Experiment gives GaN (P63mc) a volume of 11.52 Å³/atom (diffraction). When GaN (P63/mmc) is calculated with DFT (PBEsol), the volume is 10 Å³/atom.
We ran MACE-MPA-0 (machine-learned potential) on Mn2FeCo (P4/mmm) (uniaxial strain ∥ [001]: -1%) and found that its volume is 12 Å³/atom.
When ordered Co2Hf0.5Zr0.5Si2 (Cmmm) is calculated with PET-OMat-S (machine-learned potential), the volume is 13 Å³/atom.
We ran DFT (PBEsol) on CoPdGe2 (Pmn21) (-1.5% uniaxial strain along [100]) and found that its volume is 14 Å³/atom.
When ordered Mg0.4Zn0.6O (R-3m) (at a pressure of 9 GPa) is calculated with DFT-LDA, the volume is 9 Å³/atom.
We ran DFT (PBE) on Sc3NiB2C2 (C2/m) and found that its volume is 12 Å³/atom.
We ran DFT (PBE) on MnCo2Ni (Pmma) (uniaxial strain ∥ [010]: +1%) and found that its volume is 11 Å³/atom.
When Ga2InN3 (P63mc) is calculated with PET-OMat-S (machine-learned potential), the volume is 13 Å³/atom.
In experiments on LiTaO3 (R3c), the volume is 10.57 Å³/atom (293 K, diffraction). We ran DFT (PBE) on LiTaO3 (P4/mbm) and found that its volume is 12 Å³/atom.
We ran LAK on MoFe2Al (I4/mmm) (remark: doubtful: it relaxed to a cell whose proportions differ from the given one's by over 8%) and found that its volume is 14 Å³/atom.
Experimentally, InN (P63mc) has a volume of 15.39 Å³/atom (diffraction). When wurtzite InN (P63mc) is calculated with PBEsol+D3(BJ), the volume is 15 Å³/atom.
When La3FeAl2O9 (P4/mmm) (at a pressure of 4 GPa) is calculated with PET-OMat-S (machine-learned potential), the volume is 11 Å³/atom.